Calculated properties

In experiments on unstrained CsSnCl1.5Br1.5 (alloy, Pm-3m), the band gap is 2.26 eV (diffuse reflectance). When Cs2Sn2Cl3Br3 [P4mm] (+1.6% uniaxial strain along [100]) is calculated with PBEsol, the theoretical lowest direct band-gap energy E<sub>dir</sub> is 0.640 eV.

When the tin lead oxide SnPbO<sub>2</sub> [P4mm] (biaxial ε<sub>∥</sub> = -4.5%, (001) plane) is calculated with PBE+D3(BJ) (remark: without LO-TO splitting), the highest Γ-point phonon frequency is 507 cm-1.

In experiments on WO3 (yellow, P21/c), the formation enthalpy is -840 kJ/mol (298 K). We ran PBEsol on tetragonal tungstia [P4/ncc] (remark: doubtful: it includes the strain energy of another functional's geometry) and found that its E<sub>f</sub> is -2.19 eV atom⁻¹.

When a 2D slab of Bi<sub>2</sub>Te<sub>2</sub>Se (isotropic in-plane strain of -0.8%) is calculated with SCAN, the EA is 4.36 eV.

When the molybdenum niobium nitride MoNbN<sub>2</sub> [P-6m2] is calculated with PBE, the electronic density of states near the Fermi level (within about 0.2 eV) is 0.477 states/eV per atom and the Fermi velocity averaged over the Fermi surface is 3.733 10⁵ m/s.

We ran PET-OMat-S (machine-learned potential) on the lanthanum iron aluminum oxide La<sub>2</sub>FeAlO<sub>6</sub> [R-3] and found that its lowest optical-branch frequency at the BZ center (negative for an imaginary mode) is 42.78 cm-1.

When WCrO6 [Pmm2] is calculated with PBEsol, the V/N is 13.3 Å³ per atom.

When the strontium calcium oxide SrCaO<sub>2</sub> [P-6m2] (+2% [1-100] uniaxial strain) is calculated with PBEsol, the directional harmonic mean hole mass ⟨1/m<sub>h</sub>*⟩⁻¹ is 0.781 m0, the energy difference ΔE with respect to the unstrained lattice is 2.425 meV per atom and the axial stress under uniaxial loading (tensile positive) is 2.739 GPa.

When a 2D slab of gallium monoselenide (GaSe) (isotropic in-plane strain of -1.2%) is calculated with PBEsol, the EA is 3.54 eV.

When the yttrium scandium aluminum arsenide YScAl<sub>2</sub>As<sub>4</sub> [R-3m] is calculated with PET-OMAD-S (machine-learned potential) (remark: without LO-TO splitting), the highest Γ-point phonon frequency is 291 cm-1.

We ran PET-OMAD-S (machine-learned potential) on the indium thallium gallium selenide InTl<sub>2</sub>GaSe<sub>4</sub> [P2/m] (biaxial ε<sub>∥</sub> = +0.5%, (001) plane) and found that its V/N is 25.3 Å³ per atom.

When InBP2 [P-4m2] (+3% biaxial strain in the (001) plane, other dimensions held) is calculated with PBE (remark: without LO-TO splitting), the highest Γ-point phonon frequency is 601 cm-1.

We ran r2SCAN on the strontium zirconium ruthenium oxide Sr<sub>2</sub>ZrRuO<sub>6</sub> [I4/m] and found that its a-axis lattice constant is 5.667 Å, its c-axis lattice parameter is 8.123 Å, its density ρ is 5.901 g/cm^3, its mean distance to the closest neighbouring atom is 2.125 Å, its min. Zr–1NN distance is 2.072 Å and its first-shell Zr bond distance (max.) is 2.074 Å.

When HfSi<sub>5</sub>N<sub>8</sub> [R-3m] (using the GeSi<sub>5</sub>N<sub>8</sub> cell parameters) is calculated with r2SCAN, the static relative permittivity is 17.6.

Measurements on NaS (R-3m) at ambient pressure find a volume of 26.23 Å³/atom (diffraction). When NaS [P-62m] (at 6 GPa) is calculated with r2SCAN, the V/N is 19.2 Å³ per atom.

We ran HSE06@PBE on Ge<sub>2</sub>SiN<sub>4</sub> [Cc] ([010]–[001] shear strain: +3.38%) and found that its theoretical VBM–CBM gap is 4.09 eV.

When the strontium bismuth niobium oxide Sr<sub>2</sub>BiNbO<sub>6</sub> [P4/mmm] is calculated with SevenNet-l3i5 (machine-learned potential) (remark: without LO-TO splitting), the highest Γ-point phonon frequency is 677 cm-1.

We ran PBEsol on cadmoselite (cadmium(II) selenide) (biaxial ε<sub>∥</sub> = -0.8%, (0001) plane) and found that its lattice strain perpendicular to the (0001) planes is 0.735 %.

When Sn<sub>3</sub>SeTe<sub>2</sub> [P-3m1] (biaxial ε<sub>∥</sub> = -2.25%, (0001) plane) is calculated with PBE, the energy difference ΔE with respect to the unstrained lattice is 7.563 meV per atom and the half-trace of the in-plane stress tensor (compression negative) is -1.749 GPa.

We ran PET-OMat-S (machine-learned potential) on Cu<sub>2</sub>CoSiTe<sub>4</sub> [I-42m] (remark: not the ground state) and found that its lowest optical-branch frequency at the BZ center (negative for an imaginary mode) is 52.39 cm-1.

When HgMg<sub>2</sub>SeTe<sub>2</sub> [Imm2] is calculated with PET-MAD-S 1.6+D3(BJ) (machine-learned potential), the Voigt–Reuss–Hill shear modulus is 12.92 GPa, the VRH-averaged elastic modulus E is 35.06 GPa, the Hill-averaged Poisson ratio is 0.357, the polycrystalline longitudinal elastic wave velocity v<sub>l</sub> is 3.363 km s⁻¹, the polycrystalline transverse sound velocity is 1.586 km s⁻¹ and the Debye temperature (elastic) is 168.4 K.

When intermetallic NbCo<sub>3</sub> [Pm-3m] (using the NbRu<sub>3</sub> cell parameters) is calculated with CHGNet 0.3.0 (machine-learned potential), the polycrystalline longitudinal elastic wave velocity v<sub>l</sub> is 3.519 km s⁻¹, the polycrystalline transverse sound velocity is 1.595 km s⁻¹ and the Debye temperature (elastic) is 217.0 K.

We ran PBE+D4 on hcp gold [P6<sub>3</sub>/mmc] and found that its electronic density of states near the Fermi level (within about 0.2 eV) is 0.308 states/eV per atom and its Fermi velocity averaged over the Fermi surface is 12.41 10⁵ m/s.

When the gallium aluminum arsenide Ga<sub>3</sub>Al<sub>5</sub>As<sub>8</sub> [P3m1] (biaxial ε<sub>∥</sub> = -1.2%, (11-20) plane) is calculated with PBE0@PBE, the theoretical lowest direct band-gap energy E<sub>dir</sub> is 2.237 eV.